DFT results

LaPd2 (Cmcm)
functional: DFT-r2SCAN
formation energy per atom: -0.8 eV/atom

TaPt₉In₂ (No. 123)
functional: DFT-r2SCAN
real part of the dielectric constant at a wavelength of 633 nm: 11
ε″(633 nm): 39

cubic CsPbBr₃
functional: DFT-HSE06
calculated energy band gap: 2.1 eV

Zr₃MnRh₂ (No. 65)
functional: DFT-r2SCAN
Mn-site Vzz: 1.37 ×10²¹ V/m²
ηQ(Mn): 0.36
magnitude of the Mn quadrupole coupling constant: 10.9 MHz
highest ν_NQR(Mn): 3.19 MHz

RbPuSnCl6 (P312)
functional: r2SCAN+rVV10
magnitude of ms(Pu) with SOC: 4.54 μB
net spin magnetic moment including spin–orbit interaction: 4.86 μB per formula unit

C₁₀H₂₂N₄S₂ (No. 14)
functional: r2SCAN+rVV10 shifted to the HSE06 gap
n(589 nm) at 43° from c: 1.59
b-axis refractive index at 589 nm: 1.74
RI at 589 nm (vibration direction 29° from a): 1.78

Mn₃OF₆ (No. 1)
functional: DFT-HSE06
size of the largest magnetic moment inside any manganese atomic sphere: 4.21 μB
size of the largest magnetic moment inside any oxygen atomic sphere: 0.13 μB
size of the largest magnetic moment inside any fluorine atomic sphere: 0.11 μB

LiGaGeO₄ (No. 148)
functional: DFT-r2SCAN
volume: 12 Å^3/atom
lab value: volume = 12.41 Å³/atom (diffraction)

Sc₃Te₂Se₂ (No. 12)
functional: r2SCAN+rVV10
single-crystal elastic constant C44: 35.5 GPa
single-crystal elastic constant C55: 33.9 GPa
single-crystal elastic constant C66: 48.2 GPa
single-crystal elastic constant C15: 6.9 GPa
single-crystal elastic constant C25: -6.7 GPa
single-crystal elastic constant C35: 9.3 GPa

RhNb₃(PO₄)₆ (No. 146)
functional: r2SCAN shifted to the HSE06 gap
ordinary refractive index at 589 nm: 1.89
refractive index along the c axis at 589 nm: 1.88

Pt₂MnSi (No. 63)
functional: DFT-r2SCAN
reflectance (λ = 450 nm): 48 %
reflectance (λ = 550 nm): 47 %
reflectance (λ = 633 nm): 49 %
reflectance (λ = 650 nm): 48 %

NpCl2F (Cm)
functional: DFT-HSE06
calculated Eg (direct): 3.58 eV

Ta₂NiTe₅ (No. 63)
functional: r2SCAN+rVV10
5p orbital population per Te atom (occupied states): 4.2
occupied Te 5p band centre relative to EF: -3.24 eV

Sc₃Ni₄Sn₄ (No. 71)
functional: DFT-r2SCAN
bare plasma frequency ωpl: 3.24 eV
root-mean-square Fermi velocity: 3.55 ×10⁵ m/s
ρλ: 18.3 ×10⁻¹⁶ Ω m²
plasma frequency along the direction where it is lowest: 1.71 eV
maximum plasma frequency: 4.49 eV
ρλ along the most favorable axis: 10.6 ×10⁻¹⁶ Ω m²

ScHfNi₂Sn₂ (No. 156)
functional: DFT-r2SCAN
Ni–Sn nearest-neighbor distance: 2.57 Å
Hf–Ni nearest-neighbor distance: 2.68 Å
Sc–Ni nearest-neighbor distance: 2.72 Å

MnPdTe4 (C2/m)
functional: r2SCAN+rVV10
remark: metallic, and in good metals electrons carry most of the heat
K/G: 2.26
longitudinal sound velocity: 3.22 km s⁻¹
shear-wave speed cs: 1.70 km s⁻¹
average elastic wave velocity vm: 1.90 km s⁻¹
Debye temperature θD: 193 K
minimum lattice thermal conductivity: 0.43 W/m-K

YMgAu₄Zn₂ (No. 166)
functional: DFT-r2SCAN
remark: metallic, and in good metals electrons carry most of the heat
K/G: 3.34
longitudinal sound velocity: 3.41 km s⁻¹
shear-wave speed cs: 1.58 km s⁻¹
average elastic wave velocity vm: 1.78 km s⁻¹
Debye temperature θD: 201 K
minimum lattice thermal conductivity: 0.53 W/m-K

YTi3Bi4 (Fmmm)
functional: DFT-r2SCAN
reflectance (λ = 450 nm): 48 %
reflectance (λ = 550 nm): 52 %
reflectance (λ = 633 nm): 55 %
reflectance (λ = 650 nm): 55 %

Ba₂SrSi₆O₁₂N₂ (No. 147)
functional: r2SCAN shifted to the HSE06 gap
absorption threshold for vertical transitions at α = 1 μm⁻¹: 7.12 eV
calculated absorption onset energy minus bandgap: 0.78 eV
absorption threshold for vertical transitions at α = 10 μm⁻¹: 8.03 eV
linear absorption coefficient (direct transitions, 589 nm): 0.00 per μm
ideal solar conversion efficiency of a 0.5 micron thick PV cell without phonon-assisted absorption: 0.0 %

Li₃Hg₂Tl (No. 123)
functional: DFT-r2SCAN
5d-projected local density of states at the Fermi level per eV per mercury atom: 0.009
6s-projected local density of states at the Fermi level per eV per thallium atom: 0.066
6p-projected local density of states at the Fermi level per eV per thallium atom: 0.55

Nb₂CuZn (No. 123)
functional: DFT-r2SCAN
mean Bader atomic volume of niobium: 15.6 Å³
mean Bader atomic volume of copper: 14.8 Å³
mean Bader atomic volume of zinc: 15.3 Å³

MgNi₂O₄ (No. 8)
functional: r2SCAN+U
DOS(EF): 0.10 per eV per atom

RbAuH₂ (No. 140)
functional: DFT-r2SCAN
magnitude of the H quadrupole coupling constant: 0.074 MHz
highest ν_NQR(H): 0.056 MHz

In₃NpF₇ (No. 8)
functional: DFT-r2SCAN
effective DOS Nv (T = 300 K): 1.1e+20 cm^-3
spacing between the uppermost valence band and the next one of like spin: 0.01 eV
magnitude of the VBM offset between spin channels: 0.07 eV